{"formula": "PdF5", "sg": "C2/c", "xc": "r2SCAN+rVV10", "atomic volume [Å³ per atom]": 12.1}
{"formula": "SrAu2Ga", "sg": "Pnma", "xc": "r2SCAN meta-GGA", "atomic volume [Å³ per atom]": 22.2}
{"formula": "Gd2YNiPt2Sn3", "sg": "Amm2", "xc": "r2SCAN meta-GGA", "atomic volume [Å³ per atom]": 21.2}
{"formula": "CrPdAu6", "sg": "P4/mmm", "xc": "r2SCAN meta-GGA", "atomic volume [Å³ per atom]": 17.0}
{"formula": "C30H18N6", "sg": "P-1", "xc": "r2SCAN+rVV10", "atomic volume [Å³ per atom]": 9.8}
{"formula": "La3Mg3Ga8", "sg": "Immm", "xc": "r2SCAN meta-GGA", "atomic volume [Å³ per atom]": 21.4}
{"formula": "α-zirconium", "xc": "r2SCAN meta-GGA", "atomic volume [Å³ per atom]": 23.5, "measured": "volume = 23.28 Å³/atom (diffraction)"}
{"formula": "Mn2ZnN", "sg": "C2/m", "xc": "r2SCAN meta-GGA", "atomic volume [Å³ per atom]": 11.9}
{"formula": "Y4RuIn", "sg": "F-43m", "xc": "r2SCAN meta-GGA", "atomic volume [Å³ per atom]": 26.5}
{"formula": "Y2FeAgC", "sg": "P4/mmm", "xc": "r2SCAN meta-GGA", "atomic volume [Å³ per atom]": 18.8}
{"formula": "Sr3GeO5", "sg": "I4/mcm", "xc": "r2SCAN meta-GGA", "atomic volume [Å³ per atom]": 14.8}
{"formula": "Cs2CrS4", "sg": "Pnma", "xc": "r2SCAN+rVV10", "atomic volume [Å³ per atom]": 30.8}